Computed values

tetragonal YTi2Co2 (I4/mmm) / PBEsol / K_0 131 GPa
monoclinic Mg3Pt7 (C2/m) / EAM (force field) / K_0 167 GPa
monoclinic Sc8C2TeSeS2 (C2/m) / MACE-MPA-0 (machine-learned potential) / K_0 63 GPa
tetragonal Sc2TaNbPd12 (I4/mmm) / SevenNet-0 (machine-learned potential) / K_0 160 GPa
orthorhombic Hf3Sc3Au8 (Amm2) / PET-OMAD-S (machine-learned potential) / K_0 127 GPa
orthorhombic KRbGeI4 (Cmcm) / PET-MAD-S 1.6+D3(BJ) (machine-learned potential) / K_0 15 GPa
orthorhombic barium aluminate (Ama2) / PBEsol / K_0 88 GPa
orthorhombic La4CoBiSb (Amm2) / PBEsol / K_0 52 GPa
trigonal RuCoCu2Al6 (P3m1) / MACE-MPA-0 (machine-learned potential) / K_0 132 GPa
orthorhombic Ta5Mo (Cmmm) / SevenNet-0 (machine-learned potential) / K_0 212 GPa
tetragonal V2Ni10AsP (I4/mmm) / MACE-MPA-0 (machine-learned potential) / K_0 192 GPa
Ca4ZnCu5Al2 (Amm2) / r²SCAN / K_0 65 GPa
tetragonal Au2In3Sb (P-4m2) / HSE06 / K_0 68 GPa
monoclinic Au5Zn2 (C2/c) / SevenNet-0 (machine-learned potential) / K_0 108 GPa
CaCu2Si (R-3m) / PET-OMat-S (machine-learned potential) / K_0 71 GPa
tetragonal La2Ir2Pt2P3 (I-4m2) / PBEsol / K_0 174 GPa
orthorhombic Mn3FeZn2Al2 (Fmmm) / r²SCAN / K_0 116 GPa
Pd8AuIn2 (C2/m) / PET-MAD-S 1.6 (machine-learned potential) / K_0 140 GPa
monoclinic Zn2Ge2P3Sb (C2) / PBEsol / K_0 73 GPa
triclinic As2OS2 (P1) / rVV10 / K_0 20 GPa
hexagonal Sc4GaC2Bi (P-6m2) / PBEsol / K_0 96 GPa
hexagonal ScZrCu4Ga2 (P-6m2) / PET-MAD-S 1.6 (machine-learned potential) / K_0 114 GPa
tetragonal Pd3PtCd2 (P4/mmm) / PBEsol / K_0 167 GPa
AlGaGeO5 (Cmc21) / MACE-MPA-0+D3(BJ) (machine-learned potential) / K_0 188 GPa
tetragonal BaCuGa3 (I4mm) / PBEsol / K_0 61 GPa
rhombohedral KLi2LaI6 (R3) / PBEsol / K_0 14 GPa
tetragonal Sr2Pt4Si3 (I-4m2) / PET-OMAD-S (machine-learned potential) / K_0 118 GPa
tetragonal Fe10B4GaGe (I422) / MACE-MPA-0 (machine-learned potential) / K_0 191 GPa
open-framework silicon (Si24) (Cmcm) / GFN1-xTB (tight binding) / K_0 72 GPa; vs experimental value: bulk modulus 91 GPa (powder, synchrotron X-ray diffraction in a diamond anvil cell)
tetragonal CaIr2SiGe (I4mm) / PET-OMat-S (machine-learned potential) / K_0 127 GPa
monoclinic CoNi3Cu6 (C2) / SevenNet-0 (machine-learned potential) / K_0 150 GPa
tetragonal Y4InSeS2 (I-4m2) / r²SCAN / K_0 76 GPa